compound & space group & case & theory & remark & result & observed \\
\hline
wurtzite InAs & P63mc & - & PBEsol & - & mean atomic volume 28 Å³ per atom & InAs (F-43m): volume = 27.79 Å³/atom (diffraction) \\
CrO & P42/mmc & -1.6% biaxial strain in the (001) plane & PBEsol & doubtful & mh* (harmonic average over directions) 6.411 m_0 & - \\
fcc W & - & - & PBE & - & DOS near EF (about ±0.2 eV) 1.314 states/eV per atom; mean Fermi velocity ⟨vF⟩ 4.664 10⁵ m/s & - \\
Mo3C & Pnma & - & LAK & doubtful: it includes the strain energy of another functional's geometry & formation enthalpy 0.1 eV per atom & - \\
Al3CoRu2 & Pmmm & - & r2SCAN & doubtful & DOS near EF (about ±0.4 eV) 0.583 states/eV per atom & - \\
WCuBa2O6 & Fm-3m & - & LDA & - & net magnetic moment μ 0.0 μB per atom & - \\
Hf2TiSiO8 & Pm & - & MS2 & doubtful: it includes the strain energy of another functional's geometry & formation enthalpy -3.1 eV per atom & - \\
In5Y3N8 & Cmm2 & - & HSE06@PBE & - & calculated smallest valence-to-conduction band gap at the same k-point 2.075 eV & - \\
Cd4S3Se & P3m1 & -1.5% biaxial strain in the (0001) plane, other dimensions held & PBE & - & average nearest-neighbor distance 2.560 Å; shortest center-to-vertex distance in the Se coordination polyhedron 2.623 Å; d_max from Se to its first coordination shell 2.661 Å & - \\
W2TiVSe8 & Cmm2 & - & PET-OMAD-S (machine-learned potential) & - & mean atomic volume 21 Å³ per atom & - \\
HfZrS2Se2 & Cm & +0.75% uniaxial strain along [001] & PET-MAD-S 1.6+D3(BJ) (machine-learned potential) & - & energy relative to the unstrained structure 0.469 meV per atom; stress along the uniaxial loading direction (positive for tension) 0.862 GPa & - \\
TiO2-II & Pbcn & - & r²SCANh & - & calculated smallest valence-to-conduction band gap at the same k-point 3.965 eV & TiO2 (anatase, I41/amd): smallest direct gap = 3.5 eV \\
Ge3Si3N8 & P3 & - & PBEsol & - & a-axis length 8.019 Å; cell parameter along the c axis 5.822 Å; crystal density 4.243 g/cm³; average nearest-neighbor distance 1.768 Å; shortest center-to-vertex distance in the Si coordination polyhedron 1.728 Å; d_max from Si to its first coordination shell 1.763 Å & - \\
Al2Zn3O6 & R3m & - & SevenNet-l3i5 (machine-learned potential) & without LO-TO splitting & highest Γ-point phonon frequency 681 cm^-1 & - \\
VTi3Si2Ge2 & Pm & +2.4% biaxial strain in the (010) plane & r2SCAN & - & DOS near EF (about ±0.2 eV) 0.510 states/eV per atom; energy relative to the unstrained structure 12.72 meV per atom; mean in-plane stress (negative in compression) 5.626 GPa & - \\
CsGeBrI2 & P4/mmm & on the lattice of CsGeClI2 & r2SCAN & - & Hill shear modulus 15.09 GPa; Young's modulus (Voigt–Reuss–Hill average) 38.11 GPa; elastic stiffness c11 51.31 GPa; elastic stiffness c12 6.18 GPa; elastic stiffness c13 14.04 GPa & - \\